- In4S2Te3Se in P1, (010) in-plane biaxial strain of +2%: DFT (r2SCAN) E_strain 2.691 meV per atom, average in-plane stress (tensile positive) 0.634 GPa
- NbCsNa2O4 in I-42m, (001) in-plane biaxial strain of -3%: DFT (r2SCAN) E_strain 9.617 meV per atom, average in-plane stress (tensile positive) -2.867 GPa
- Na2BeI3Br in Cm: PBE0 theoretical band gap 5.5 eV
- CdPbC4N4S4 in C2: DFT (PBEsol) theoretical band gap 2.6 eV
- CuSrAs in P63/mmc: PET-OMat-S (machine-learned potential) cell volume per atom 23 Å³ per atom
- zinc diarsenide in P-3m1: optPBE-vdW theoretical band gap 0.0 eV; vs expt.: ZnAs2 (P21/c): band gap = 0.9 eV (298 K)
- K3Cs3TeS2Se3 in R3: HISS theoretical band gap 2.3 eV
- Zn4SeS2Te in I-4: DFT (r2SCAN) mass density 4.934 g/cc, average nearest-neighbor distance 2.396 angstrom, a-axis length 5.643 angstrom, lattice constant c 11.25 angstrom, average distance from Se to its 4 nearest neighbors 2.473 angstrom, average distance from S to its 4 nearest neighbors 2.354 angstrom
- Al4SiGe3O14 in R-3m: WC (remark: doubtful: it includes the strain energy of another functional's geometry) ΔE_f -2.3 eV atom⁻¹
- aluminum diboride in P6/mmm: DFT (PBEsol) stiffness matrix element C33 402.0 GPa, stiffness matrix element C44 47.03 GPa, Γ-point frequency of the computational cell's topmost phonon branch 971.4 cm^-1, Poisson's ratio ν_H in the Hill approximation 0.229
- NiCuIn4 in P4/mmm, on the lattice of NiAgIn4: DFT (PBEsol) (remark: without LO-TO splitting) highest optical phonon frequency at Γ 167 cm^-1
- Sn3Ge3Pb4 in R3m: N12 ΔE_f 0.3 eV atom⁻¹
- Pd3Si2 in R-3m, (0001) biaxial strain, ε_∥ = +2.4%, ε_⊥ = 0: MS2 DOS near E_F (about ±0.2 eV) 0.487 states/eV per atom
- hafnium oxide in C2/m: DFT (PBEsol) isotropic shear modulus μ (Hill approximation) 54.26 GPa, Young's modulus E in the Hill approximation 148.3 GPa, transverse elastic wave velocity in the polycrystal 2.577 km/s, elastic Debye temperature θ_D 356.5 K; vs expt.: HfO2 (P21/c): shear modulus = 109.2 GPa (powder, sonic resonance at room temperature), Debye temperature = 484 K (polycrystal, from elastic constants, from sonic-resonance elastic moduli); HfO2 (monoclinic, P21/c): Young's modulus = 240 GPa (298 K)
- CdCu4Sc in F-43m, with the lattice vectors of ScCu4In: DFT (r2SCAN) average nearest-neighbor distance 2.619 angstrom, mean distance between the cadmium site and the 16 closest atoms 2.940 angstrom
- ScTlSnBr6 in P312, +1.5% uniaxial strain along [1-100]: DFT (r2SCAN) (remark: without LO-TO splitting) highest optical phonon frequency at Γ 226 cm^-1
- GaBaH5 in F-43m: PBEsol+D3 cell volume per atom 11 Å³ per atom
- PbMgSe2 in P-3m1: WC conduction-band effective mass 0.27 m₀
- ZnTa4GeC2 in P-6m2, with the lattice vectors of V4ZnGeC2: DFT-LDA DOS near E_F (about ±0.2 eV) 0.415 states/eV per atom
- Mo2HfO in Cmmm: AM05 cell volume per atom 14 Å³ per atom
- Ni2PdCo2 in C2/m: DFT (PBEsol) longitudinal wave velocity of the polycrystalline aggregate 5.964 km/s, transverse elastic wave velocity in the polycrystal 3.148 km/s, elastic Debye temperature θ_D 466.4 K
- CsCl-type rubidium iodide: DFT-LDA relative energy (rocksalt phase = 0) -0.48 meV per atom
- ZnCu2GeTe4 in I-42m, +0.75% [100] uniaxial strain: DFT (r2SCAN) E_strain 0.224 meV per atom, longitudinal stress in uniaxial tension (+) or compression (−) 0.346 GPa
- L1₂-ordered AgPt3, +0.8% [001] uniaxial strain: PET-OMat-S (machine-learned potential) (remark: without LO-TO splitting) highest optical phonon frequency at Γ 186 cm^-1